Calculated properties

According to PBE+U, Cs3MgFe2F9 (P63/mmc) has a theoretical lowest unoccupied minus highest occupied band energy on the Brillouin-zone sampling grid (can exceed the band gap, 0 if smaller than 0.1 eV) of 4.15 eV.
According to GFN1-xTB (tight binding), hcp Ag (P63/mmc) has a Hill-averaged shear modulus GH of 24.92 GPa, a Young's modulus (Voigt–Reuss–Hill average) of 69.63 GPa, a c11 of 147.0 GPa, a c12 of 103.3 GPa, a c13 of 89.25 GPa and a c33 of 158.8 GPa. When Ag (Fm-3m) is measured, the shear modulus is 27 GPa. When Ag (fcc, Fm-3m) is measured, the Young's modulus is 81 GPa (293 K).
At the PBE+D3(BJ) level, orthorhombic CuSnO₂ (Imma) shows a DOS within ~0.2 eV of EF of 0.430 states/eV per atom, a spin polarization near EF of 8.83 % and a largest on-site spin moment of 0.390 μ_B.
According to PBE+D2, α-MgCl₂ ((0001) biaxial strain, ε = +1.2%) has a min. optical phonon freq. at Γ (imag. as negative) of 148.8 cm-1.
At the PBE+D3(BJ) level, trigonal ordered In₀.₅Al₀.₅N (P3m1) shows a V/N of 13.1 A^3/atom.
At the PET-OMat-S (machine-learned potential) level, monoclinic PtNi₃GeSi₃ (Pm) shows an E_f of -0.47 eV atom⁻¹.
At the GGA-PBEsol level, trigonal Li₂MnF₆ (P3̄m1) ((0001) biaxial strain, ε = -1%) shows a magnetic moment of 0.33 μB per atom.
At the LDA+U level, MgZnO2 (P4/mmm) shows a theoretical Eg (direct) of 3.192 eV. As measured, MgZnO2 (alloy, P63mc) has a band gap of 4.5 eV (film).
According to PW91, tetragonal NbFeZn₂ (P4/mmm) has a DOS within ~0.2 eV of EF of 0.539 states/eV per atom, an average electron speed at the Fermi level of 4.211 10⁵ m/s, a spin polarization near EF of -14.88 % and a largest on-site spin moment of 2.390 μ_B.
At the GGA-PBEsol level, LaPtSn (Pnma) (on the lattice of CePtSn) shows a DOS within ~0.4 eV of EF of 0.607 states/eV per atom.
According to BLYP, orthorhombic Nb₂MoRu₃Si₃ (Amm2) has a V/N of 15.4 A^3/atom.
According to PET-OMAD-S (machine-learned potential), FeB-type TiSi (Pnma) has a V/N of 14.5 A^3/atom.
According to r²SCAN, hexagonal NbS (P6̄m2) has a DOS within ~0.2 eV of EF of 0.599 states/eV per atom and an average electron speed at the Fermi level of 5.780 10⁵ m/s.
According to PET-OMAD-S (machine-learned potential), monoclinic GeSi₅ (Cm) has a V/N of 21.9 A^3/atom.
According to EAM (force field), rhombohedral NiAg (R3̄m) has a Hill-averaged shear modulus GH of 37.02 GPa, a Young's modulus (Voigt–Reuss–Hill average) of 101.2 GPa, a ν (Hill average) of 0.367, a longitudinal sound speed in the polycrystalline material of 4.309 km/s, a polycrystalline shear wave velocity of 1.974 km/s and a Debye temperature from elastic constants of 271.2 K.
According to PET-MAD-S 1.6 (machine-learned potential), rhombohedral WTiC (R3m) has a Hill-averaged shear modulus GH of 71.86 GPa, a Young's modulus (Voigt–Reuss–Hill average) of 195.3 GPa, a c11 of 404.3 GPa, a c12 of 120.6 GPa, a c13 of 153.3 GPa and a c33 of 411.3 GPa.
At the GGA-PBE level, V4TaC5 (I4/mmm) shows a DOS within ~0.2 eV of EF of 0.536 states/eV per atom.
At the HSEsol level, rhombohedral Bi₂Te₃ (R3̄m) shows a theoretical band gap of 0.56 eV. Experiment gives it a band gap of 0.13 eV (298 K).
At the GGA-PBEsol level, a sheet of TiSeTe (remark: doubtful: the gap is so narrow that the bands may be crossed or inverted) shows a theoretical band gap of 0.12 eV.
At the GW (G₀W₀@PBE) level, tetragonal ordered Na₀.₅Li₀.₅Cl (P4/mmm) shows a theoretical band gap of 8.38 eV.
According to SevenNet-0 (machine-learned potential), cubic BaZn (Pm3̄m) has a bulk modulus B0 of 18 GPa.
According to SCAN, SrBi2O6 (P-31m) (-3% uniaxial strain along [0001]) has a theoretical Eg (direct) of 1.875 eV.
At the GGA-PBEsol level, orthorhombic Sb₃InO₄Se₂ (Amm2) (under 4 GPa pressure) shows a theoretical band gap of 0.00 eV.
At the optB88-vdW level, tetragonal Fe₂Co₂N (P4/mmm) shows a theoretical band gap of 0.00 eV.